| Crystal | Space group | System | Method | Volume per atom [Å³ per atom] | experiment |
|---|---|---|---|---|---|
| NiBi6Br | Cm, #8 | - | r2SCAN+rVV10 | 31.5 | - |
| Y2MgRu2 | I4/mmm, #139 | - | r2SCAN | 21.1 | - |
| AuGaCl4 | Cmcm, #63 | - | r2SCAN+rVV10 | 26.9 | - |
| Pb2(HF2)(PF6)F2 | P-1 | - | r2SCAN+rVV10 | 12.8 | - |
| Cd2Ta2O6Se | Fd-3m, #227 | - | r2SCAN | 14.2 | - |
| TlBO3 | R-3c | - | HSE06 | 11.4 | - |
| Ba2CuPdF2 | R3m, #160 | - | r2SCAN | 22.7 | - |
| VH | I-4m2 | no spin | r2SCAN | 7.8 | - |
| AgO | R-3, #148 | - | r2SCAN | 13.1 | AgO (C2/c): volume 13.31 Å³/atom (diffraction) |
| Sr3AlN | Pm-3m | - | r2SCAN | 29.1 | - |
| ScRu2NbTe2 | P-4m2, #115 | - | r2SCAN | 20.0 | - |
| Li2BaAg2Bi2 | R-3m, #166 | - | r2SCAN+rVV10 | 25.3 | - |
| K2AgSbBr6 | Fm-3m, #225 | - | r2SCAN+rVV10 | 33.7 | - |
| BeTh2O5 | Cm, #8 | - | HSE06 | 13.2 | - |
| ZrSnO4 | Cmmm, #65 | - | r2SCAN | 12.5 | - |
| ordered K0.5Na1.5BeI4 | Pmc2_1, #26 | - | r2SCAN+rVV10 | 36.7 | - |